tetragonal CsKMg2Sb2 [P4mm, #99] / BEEF-vdW / C33 18.76 GPa / C44 7.19 GPa / Poisson's ratio (Hill) 0.236 / longitudinal sound velocity vl (polycrystalline) 2.967 km/s / polycrystalline shear wave velocity 1.744 km/s / elastic Debye temperature θD 174.0 K
tetragonal LaPd6Te2 [I4mm, #107] / DFT (PBEsol) / C33 151.2 GPa / C44 18.46 GPa / Poisson's ratio (Hill) 0.390 / longitudinal sound velocity vl (polycrystalline) 3.753 km/s / polycrystalline shear wave velocity 1.595 km/s / elastic Debye temperature θD 198.8 K
tetragonal Rh2PdAl3 [P4/mmm, #123] / DFT (PBEsol) / C33 228.2 GPa / C44 109.8 GPa / Poisson's ratio (Hill) 0.316
tetragonal WMo2O6 [P4_2/mnm, #136] / DFT (PBEsol) / C33 461.7 GPa / C44 147.3 GPa / Poisson's ratio (Hill) 0.285
MgNi3 [P-4m2] / HSE06 hybrid DFT / C33 211.2 GPa / C44 76.99 GPa / Poisson's ratio (Hill) 0.300
tetragonal Sc2Ag3 [I4/mmm, #139] / r2SCAN meta-GGA / C33 127.0 GPa / C44 44.97 GPa / Poisson's ratio (Hill) 0.348
La2AgSi3 [P-6m2] / DFT (PBEsol) / C33 120.2 GPa / C44 59.46 GPa / Poisson's ratio (Hill) 0.302 / longitudinal sound velocity vl (polycrystalline) 4.839 km/s / polycrystalline shear wave velocity 2.579 km/s / elastic Debye temperature θD 306.4 K
trigonal CsNaCd2Sb2 [P-3m1, #164] / DFT (PBEsol) / C33 29.12 GPa / C44 13.55 GPa / Poisson's ratio (Hill) 0.251 / longitudinal sound velocity vl (polycrystalline) 2.938 km/s / polycrystalline shear wave velocity 1.694 km/s / elastic Debye temperature θD 177.3 K
hexagonal tantalum disilicide / DFT (PBEsol) / C33 488.3 GPa / C44 140.3 GPa / Poisson's ratio (Hill) 0.197 / longitudinal sound velocity vl (polycrystalline) 6.578 km/s / polycrystalline shear wave velocity 4.040 km/s / elastic Debye temperature θD 546.9 K; vs experiment: C33 = 476.7 GPa (resonant ultrasound spectroscopy), C44 = 143.7 GPa (resonant ultrasound spectroscopy), Poisson's ratio = 0.1892 (single crystal, resonant ultrasound spectroscopy), Debye temperature = 465 K (calorimetric, low-temperature specific heat)
BaCuO2 [P4/mmm] / HSE06 hybrid DFT / C33 175.8 GPa / C44 51.04 GPa / Poisson's ratio (Hill) 0.266 / longitudinal sound velocity vl (polycrystalline) 5.406 km/s / polycrystalline shear wave velocity 3.054 km/s / elastic Debye temperature θD 409.4 K
RbSrSb [P4/nmm] / r2SCAN meta-GGA / C33 27.39 GPa / C44 4.32 GPa / Poisson's ratio (Hill) 0.304 / longitudinal sound velocity vl (polycrystalline) 2.721 km/s / polycrystalline shear wave velocity 1.443 km/s / elastic Debye temperature θD 133.9 K
tetragonal Ca3PClI2 [P4/mmm, #123] / DFT (PBEsol) / C33 81.36 GPa / C44 14.68 GPa / maximum zone-centre phonon frequency ω_max of the modelled cell 244.6 cm⁻¹ / Poisson's ratio (Hill) 0.242 / longitudinal sound velocity vl (polycrystalline) 4.420 km/s / polycrystalline shear wave velocity 2.580 km/s
rhombohedral Y8GaSe4S3 [R-3m, #166] / HSE06 hybrid DFT / C33 129.4 GPa / C44 69.00 GPa / Poisson's ratio (Hill) 0.238
tetragonal Mg5Zr4 [I4/mmm, #139] / DFT (PBEsol) / C33 77.10 GPa / C44 54.94 GPa / Poisson's ratio (Hill) 0.275 / longitudinal sound velocity vl (polycrystalline) 5.003 km/s / polycrystalline shear wave velocity 2.788 km/s / elastic Debye temperature θD 328.9 K
hexagonal Hf6AlAs2 [P-62m, #189] / r2SCAN meta-GGA / C33 187.7 GPa / C44 86.00 GPa / Poisson's ratio (Hill) 0.266 / longitudinal sound velocity vl (polycrystalline) 4.458 km/s / polycrystalline shear wave velocity 2.516 km/s / elastic Debye temperature θD 309.8 K
tetragonal MgRh2Zn2 [P4/mbm, #127] / DFT (PBEsol) / C33 232.2 GPa / C44 85.24 GPa / Poisson's ratio (Hill) 0.332 / longitudinal sound velocity vl (polycrystalline) 5.172 km/s / polycrystalline shear wave velocity 2.595 km/s / elastic Debye temperature θD 356.2 K
tetragonal lithium metathioborate [I-42d, #122] / DFT (PBEsol) / C33 83.31 GPa / C44 58.07 GPa / maximum zone-centre phonon frequency ω_max of the modelled cell 693.5 cm⁻¹ / Poisson's ratio (Hill) 0.280 / longitudinal sound velocity vl (polycrystalline) 7.229 km/s / polycrystalline shear wave velocity 3.993 km/s
tetragonal CaLa2CBi [P4/mmm, #123] / HSE06 hybrid DFT / C33 111.9 GPa / C44 42.38 GPa / Poisson's ratio (Hill) 0.211
rhombohedral Mg2YCu9 [R-3m, #166] / DFT (PBEsol) / C33 197.0 GPa / C44 44.61 GPa / Poisson's ratio (Hill) 0.314
BaIn2Ir4Sn4 [I-42m] / DFT (PBEsol) / C33 242.0 GPa / C44 80.50 GPa / Poisson's ratio (Hill) 0.259 / longitudinal sound velocity vl (polycrystalline) 4.445 km/s / polycrystalline shear wave velocity 2.536 km/s / elastic Debye temperature θD 300.1 K
rhombohedral Hf6AlN [R-3, #148] / DFT (PBEsol) / C33 250.7 GPa / C44 49.88 GPa / Poisson's ratio (Hill) 0.321 / longitudinal sound velocity vl (polycrystalline) 4.051 km/s / polycrystalline shear wave velocity 2.079 km/s / elastic Debye temperature θD 261.8 K
hexagonal LaV6Sn6 [P6/mmm, #191] / DFT (PBEsol) / C33 276.7 GPa / C44 84.61 GPa / Poisson's ratio (Hill) 0.226 / longitudinal sound velocity vl (polycrystalline) 5.534 km/s / polycrystalline shear wave velocity 3.295 km/s / elastic Debye temperature θD 410.9 K
rhombohedral Ti8PbSi3N4 [R-3m, #166] / DFT (PBEsol) / C33 312.2 GPa / C44 25.83 GPa / maximum zone-centre phonon frequency ω_max of the modelled cell 654.1 cm⁻¹ / Poisson's ratio (Hill) 0.381 / longitudinal sound velocity vl (polycrystalline) 6.271 km/s / polycrystalline shear wave velocity 2.746 km/s
CaIr2RhAl4 [R-3m] / DFT (PBEsol) / C33 93.94 GPa / C44 64.93 GPa / Poisson's ratio (Hill) 0.228 / longitudinal sound velocity vl (polycrystalline) 4.843 km/s / polycrystalline shear wave velocity 2.876 km/s / elastic Debye temperature θD 373.2 K
tetragonal ZrTiAg [P4/nmm, #129] / HSE06 hybrid DFT / C33 186.7 GPa / C44 59.43 GPa / Poisson's ratio (Hill) 0.316 / longitudinal sound velocity vl (polycrystalline) 4.986 km/s / polycrystalline shear wave velocity 2.588 km/s / elastic Debye temperature θD 322.3 K
tetragonal Nb2Ru3Al [P4/mmm, #123] / DFT (PBEsol) / C33 359.0 GPa / C44 91.17 GPa / Poisson's ratio (Hill) 0.345 / longitudinal sound velocity vl (polycrystalline) 6.063 km/s / polycrystalline shear wave velocity 2.949 km/s / elastic Debye temperature θD 402.4 K
scheelite-type strontium molybdate [I4_1/a, #88] / DFT-LDA / C33 114.2 GPa / C44 36.75 GPa / Poisson's ratio (Hill) 0.314 / longitudinal sound velocity vl (polycrystalline) 5.175 km/s / polycrystalline shear wave velocity 2.697 km/s / elastic Debye temperature θD 374.2 K; vs experiment: C33 = 104 GPa (ultrasound velocities), C44 = 34.9 GPa (tetragonal, single crystal, 298 K), Poisson's ratio = 0.3, longitudinal speed of sound = 5.106 km/s (298 K, Hill average from single-crystal elastic constants, ultrasonic pulse), transverse speed of sound = 2.83 km/s (298 K, Hill average from single-crystal elastic constants, ultrasonic pulse), Debye temperature = 373 K (calorimetric, relaxation calorimetry)
tetragonal ZrIrSb [P-42m, #111] / r2SCAN meta-GGA / C33 243.7 GPa / C44 60.37 GPa / Poisson's ratio (Hill) 0.309 / longitudinal sound velocity vl (polycrystalline) 4.781 km/s / polycrystalline shear wave velocity 2.515 km/s / elastic Debye temperature θD 300.3 K; vs experiment: ZrIrSb (F-43m): longitudinal speed of sound = 4.479 km/s (polycrystal, 97% dense, 295 K, ultrasonic measurement), transverse speed of sound = 2.486 km/s (polycrystal, 97% dense, 295 K, ultrasonic measurement), Debye temperature = 297 K (polycrystal, 97% dense, from elastic constants, from ultrasonic sound speeds)
tetragonal SrBe2P2 [I4/mmm, #139] / DFT (PBEsol) / C33 129.2 GPa / C44 29.55 GPa / Poisson's ratio (Hill) 0.263 / longitudinal sound velocity vl (polycrystalline) 6.208 km/s / polycrystalline shear wave velocity 3.523 km/s / elastic Debye temperature θD 459.7 K
tetragonal Cs2MgBr2Cl2 [I4/mmm, #139] / DFT-LDA / C33 46.64 GPa / C44 3.14 GPa / maximum zone-centre phonon frequency ω_max of the modelled cell 245.7 cm⁻¹ / Poisson's ratio (Hill) 0.341 / longitudinal sound velocity vl (polycrystalline) 3.055 km/s / polycrystalline shear wave velocity 1.500 km/s
tetragonal Sc4ZrN4 [I4/m, #87] / DFT (PBEsol) / C33 351.1 GPa / C44 121.9 GPa / Poisson's ratio (Hill) 0.213 / longitudinal sound velocity vl (polycrystalline) 8.531 km/s / polycrystalline shear wave velocity 5.149 km/s / elastic Debye temperature θD 727.5 K
tetragonal Ta3Ru4Al [P4/mmm, #123] / DFT (PBEsol) / C33 352.3 GPa / C44 96.91 GPa / Poisson's ratio (Hill) 0.326 / longitudinal sound velocity vl (polycrystalline) 5.376 km/s / polycrystalline shear wave velocity 2.732 km/s / elastic Debye temperature θD 370.0 K